First-principles data

1. Li4Cl3Br (C2/m), +3% biaxial strain in the (001) plane: GW (G0W0@PBEsol) calculated smallest direct gap 7.863 eV
2. ordered Hg0.8Mg0.2Se0.2Te0.8 (#82), +1.5% strain applied along the [110] axis: r2SCANh calculated smallest direct gap 0.470 eV
3. In6TeS2Se3, two-dimensional (2D) nanosheet: HSE06@PBE calculated smallest direct gap 2.209 eV
4. ordered AlP0.5As0.5 (#160), +2% (0001) biaxial strain: r2SCAN+D3(BJ) calculated smallest direct gap 2.415 eV
5. β-NaFeO2-type zinc germanium nitride, -1.5% (100) biaxial strain: B3LYP calculated smallest direct gap 3.546 eV [expt.: unstrained ZnGeN2 (Pna21): band gap 3.2 eV (powder, diffuse reflectance at room temperature)]
6. CdHg2S3 (#8), -3% (100) biaxial strain: PBEsol+D3(BJ) (remark: doubtful: the gap is so narrow that the bands may be crossed or inverted) calculated smallest direct gap 0.079 eV
7. KYHg2Cl8 (#8): TPSS calculated smallest direct gap 2.380 eV
8. PtSe (#131): r²SCAN calculated smallest direct gap 0.354 eV
9. InGa3O6 (Cm), +1% biaxial strain in the (010) plane: GGA-PBE calculated smallest direct gap 1.775 eV [expt.: In0.5Ga1.5O3 (alloy, monoclinic beta-Ga2O3 type (dominant), C2/m): band gap 4.55 eV (film)]
10. Bi2CrO6 (#121): r²SCAN calculated smallest direct gap 2.673 eV
11. YAlO3 (yttrium orthoaluminate) (#74), P = 9 GPa: PBE0@PBE calculated smallest direct gap 7.074 eV
12. In2GaAlN4 (Cm), +1% biaxial strain in the (001) plane: GGA-PBE calculated smallest direct gap 0.715 eV
13. Ga4TeSeS2 (P3m1): HSEsol calculated smallest direct gap 0.991 eV
14. ordered SnZr0.5Ti0.5O3 (#25), using the Pb2ZrTiO6 cell parameters: HSE calculated smallest direct gap 2.692 eV
15. PbTiO3 (Pm-3m), on the lattice of PbHfO3: DFT-LDA calculated smallest direct gap 1.684 eV
16. TaVO5 (#107): GGA-PBE (remark: doubtful: the gap is so narrow that the bands may be crossed or inverted) calculated smallest direct gap 0.122 eV
17. InB2P3 (#146), -1% (11-20) biaxial strain: HSE06@PBE calculated smallest direct gap 1.443 eV
18. ordered Mg0.2Zn0.8O (#82): GGA-PBE calculated smallest direct gap 1.212 eV [expt.: Mg0.2Zn0.8O (alloy, Fm-3m): smallest direct gap 4.73 eV (film, abstract says band gap)]
19. scheelite-type sodium pertechnetate (#88): GGA-PBEsol calculated smallest direct gap 2.937 eV
20. ordered In0.75Ga0.25Se0.5S0.5 (#156), +3% (0001) biaxial strain: PBE+D3 calculated smallest direct gap 0.338 eV
21. ordered CdTe0.5Se0.5 (#8), +3% axial strain along [010] at fixed cross-section: r2SCAN+D3(BJ) calculated smallest direct gap 0.853 eV
22. Sb4SeTe5 (P1): HSE06@PBE calculated smallest direct gap 0.342 eV
23. ordered Si0.5Ge0.5 (#119), -0.8% (001) biaxial strain: HSE06@PBE calculated smallest direct gap 1.163 eV
24. ordered NaTa0.5Nb0.5O3 (#83): GGA-PBEsol calculated smallest direct gap 2.266 eV
25. YScO3 (yttrium scandate) (#156), using the InScO3 cell parameters: GGA-PBEsol calculated smallest direct gap 4.164 eV
26. GeBi2Te4, two-dimensional (2D) nanosheet: HSE (remark: doubtful) calculated smallest direct gap 1.537 eV
27. ordered Sc0.5In0.25Al0.25N (#10), -0.5% (001) biaxial strain: GW (G0W0@PBE) calculated smallest direct gap 2.683 eV
28. ferroelectric lithium niobate (#161): PBE0@PBE calculated smallest direct gap 6.175 eV [expt.: smallest direct gap 4.3 eV (single crystal, 298 K, direct transition)]
29. ordered MoS0.25Se1.25Te0.5 (#156), +1.6% biaxial (0001) strain at constant perpendicular cell length: PBE0@PBE calculated smallest direct gap 2.103 eV
30. 3R-WS2 (R3m): GW (G0W0@PBE) calculated smallest direct gap 2.405 eV [expt.: smallest direct gap 2.06 eV (3R, 77 K, A exciton transition energy, exciton binding not added)]
31. K2BaGeO4 (#82), P = 6 GPa: GLLB-SC calculated smallest direct gap 6.926 eV
32. ordered BaZr0.5Hf0.5O3 (#123), P = 10 GPa: GLLB-SC calculated smallest direct gap 6.495 eV